compound; symmetry; functional; incompressibility [GPa]; lab value
tetragonal RbIF; I4/mmm; PET-MAD-S 1.6 (machine-learned potential); 21; -
tetragonal Mg3ZnN2O; P4/mmm; HSE06 hybrid DFT; 130; -
tetragonal Be4ZnTe5; I-4m2; DFT (PBEsol); 58; -
tetragonal Br (bromine); I4/mmm; r2SCAN+D3(BJ); 29; Br (solid, Cmce): bulk modulus = 14.3 GPa
tetragonal LiSr2AuO4; P4/mmm; vdW-DF-C09; 99; -
NaPbCoH6; F-43m; DFT (PBEsol); 44; -
orthorhombic Cs3AgGe4; Pmmn; MACE-MPA-0 (machine-learned potential); 16; -
rhombohedral Zr5Al2C2N; R-3m; PET-OMat-S (machine-learned potential); 134; -
hexagonal Sc3SnN2; P63/mmc; r2SCAN meta-GGA; 138; -
rhombohedral Pb4SrTe5; R-3m; PET-MAD-S 1.6 (machine-learned potential); 38; -
Na2SnI4; Cmmm; DFT (PBEsol); 11; -
Ta3Nb2C5; Immm; DFT (PBEsol); 336; -
cubic MnSi (manganese monosilicide); Pm-3m; DFT (PBEsol); 250; MnSi (P213): bulk modulus = 167 GPa (X-ray diffraction in a diamond anvil cell)
trigonal BaSrTe2O8; P-3m1; DFT (PBEsol); 46; -
Ni2CoCuSn4; P-3m1; DFT (PBEsol); 122; -
trigonal Sr3Al3Ge2TaO14; P321; SevenNet-0+D3(BJ) (machine-learned potential); 96; -